{"compound": "In₆Se₅S", "space_group": "Cm, no. 8", "method": "HSE06@PBE", "calculated bandgap [eV]": 0.97}
{"compound": "Pb₆ZnSe₇", "space_group": "R-3m, no. 166", "system": "ε = +3.6% along [0001], all other strain components zero", "method": "GGA-PBE", "calculated bandgap [eV]": 0.00}
{"compound": "Tl₂SiF₆", "space_group": "Fm-3m, no. 225", "method": "PBE0@PBE", "calculated bandgap [eV]": 6.75}
{"compound": "wurtzite BP", "space_group": "P6₃mc, no. 186", "method": "HSE06@PBE", "calculated bandgap [eV]": 1.71, "measured": "BP (F-43m): band gap = 2.0 eV (298 K)"}
{"compound": "Ga₂O₃", "space_group": "Pbcn, no. 60", "method": "r²SCAN", "calculated bandgap [eV]": 3.16, "measured": "Ga2O3 (C2/m): band gap = 4.8 eV"}
{"compound": "Al2SeS", "space_group": "P-6m2", "method": "HSE06@PBE", "calculated bandgap [eV]": 1.94}
{"compound": "InBP2", "space_group": "C2/m", "method": "GGA-PBE", "calculated bandgap [eV]": 0.00}
{"compound": "ScTaO₄", "space_group": "Pc, no. 7", "method": "LDA", "calculated bandgap [eV]": 2.88}
{"compound": "MgCdSnGeO₆", "space_group": "R3, no. 146", "system": "-1% strain applied along the [1-100] axis", "method": "HSE06@PBE", "calculated bandgap [eV]": 3.21}
{"compound": "CuRuRhNiAl4", "space_group": "Pmm2", "method": "SCAN", "calculated bandgap [eV]": 0.00}
{"compound": "cubic RbMnF₃", "method": "optB86b-vdW", "calculated bandgap [eV]": 2.80}
{"compound": "Sn6SSe2Te3", "space_group": "C2/m", "method": "rev-vdW-DF2", "calculated bandgap [eV]": 0.00}
{"compound": "Mn₂PI", "space_group": "P-6m2, no. 187", "method": "HSEsol", "remark": "not the ground state", "calculated bandgap [eV]": 0.00}
{"compound": "GaAl₂", "space_group": "Cmcm, no. 63", "method": "r²SCAN", "calculated bandgap [eV]": 0.00}
{"compound": "Ag₂S", "space_group": "Fm-3m, no. 225", "system": "same cell size and shape as Na₂S", "method": "HSE06", "calculated bandgap [eV]": 0.00, "measured": "unstrained Ag2S (α, monoclinic): band gap = 1.0 eV (298 K, approximate value)"}
{"compound": "Ba₂BiTaO₆", "space_group": "R-3, no. 148", "method": "PBE0@PBE", "calculated bandgap [eV]": 4.47, "measured": "Ba2BiTaO6 (R-3): band gap = 3.2 eV (film, 40 nm, optical absorption)"}